formula	space group	case	functional	result	experimental value
Ba₂BeUO₆	Fm3̄m, #225	-	r2SCAN+U	D_calc 7.59 g/cc; energy relative to competing phases 231 meV atom⁻¹	-
rhombohedral chromium(III) sulfide	-	-	DFT (PBE)	formation energy per atom -0.73 eV atom⁻¹	Cr2S3 (phase not stated): formation enthalpy -432.3 kJ/mol (298.15 K)
FeGa₂	I4/mmm, #139	spin polarization neglected	r2SCAN meta-GGA	formation energy per atom 0.18 eV atom⁻¹	-
ZnSO₄ (zinc sulfate)	F4̄3m, #216	-	r2SCAN meta-GGA	cell volume per atom 19.7 Å³ per atom	ZnSO4 (Pnma): volume 11.48 Å³/atom (diffraction)
Zn₂NBr	I4̄2d, #122	-	HSE06 hybrid DFT	calculated smallest valence-to-conduction band separation at the same k-point 2.91 eV; D_calc 5.20 g/cc; energy relative to competing phases 21 meV atom⁻¹	Zn2NBr (Pna21): band gap 3.28 eV
AuAlS2	Fdd2	-	r2SCAN+rVV10	D_calc 5.66 g/cc; E_coh 4.14 eV atom⁻¹	-
CrBr₂F₂	Cmmm, #65	-	r2SCAN+rVV10	formation energy per atom -1.84 eV atom⁻¹	-
Cs₂AgCuO₂	Fmmm, #69	-	HSE06 hybrid DFT	calculated VBM–CBM gap 2.58 eV	-
LiBPO₄F	P2₁, #4	-	HSE06 hybrid DFT	calculated VBM–CBM gap 8.52 eV	-
Sc2TcO5	C2/m	-	r2SCAN meta-GGA	formation energy per atom -3.00 eV atom⁻¹	-
NaPt₄As₂	Amm2, #38	-	r2SCAN meta-GGA	formation energy per atom -0.37 eV atom⁻¹	-
Li4Hf4Os3	I4/mmm	-	r2SCAN meta-GGA	cell volume per atom 18.4 Å³ per atom	-
ordered Ge₀.₅Si₀.₅P	R3m, #160	-	HSE06 hybrid DFT	calculated VBM–CBM gap 1.10 eV	-
ThS₂O₇(SO₄)	C2, #5	-	r2SCAN meta-GGA	electronic contribution to the dielectric constant from r2SCAN 2.82	-
NbSeBr	R3m, #160	-	r2SCAN meta-GGA	formation energy per atom -1.10 eV atom⁻¹	-
LiBH₄ (lithium borohydride)	Cmc2₁, #36	-	r2SCAN meta-GGA	cell volume per atom 8.8 Å³ per atom	-
Ni(ClO₂)₂Cl₂	C2/m, #12	-	r2SCAN+U	cell volume per atom 19.2 Å³ per atom	-
Na2Mn2SbAs	P4mm	-	r2SCAN meta-GGA	D_calc 4.32 g/cc; energy relative to competing phases 14 meV atom⁻¹; E_coh 2.92 eV atom⁻¹	-
beta-bismuth monoiodide	-	-	HSE06 hybrid DFT	calculated smallest valence-to-conduction band separation at the same k-point 1.25 eV; calculated band gap including spin-orbit coupling 0.00 eV	band gap 0.09 eV (ARPES), band gap 0.14 eV (ARPES on cleaved)
FeCoRuGe	F4̄3m, #216	-	DFT (PBE)	largest atomic magnetic moment 2.93 Bohr magnetons; J_s 1.09 T; magnitude of the spin polarization at the Fermi level 15 %; min(E_non-FM) − E_FM 48 meV per magnetic atom	saturation moment per atom 1.25 μB (5 K, isothermal magnetisation)
Li₂C₂O₄ (lithium oxalate)	C2/m, #12	-	HSE06 hybrid DFT	calculated VBM–CBM gap 4.46 eV	-
Na₂MnSnS₄	P2/m, #10	-	DFT (PBE)	formation energy per atom -0.77 eV atom⁻¹	-
Ni2Mn5O12	P-1	-	DFT (PBE)	formation energy per atom -1.47 eV atom⁻¹	-
K₄WMoTc₂O₁₂	I4₁/amd, #141	-	r2SCAN+rVV10	largest atomic magnetic moment 1.31 Bohr magnetons; J_s 0.00 T; min(E_non-FM) − E_FM -220 meV per magnetic atom	-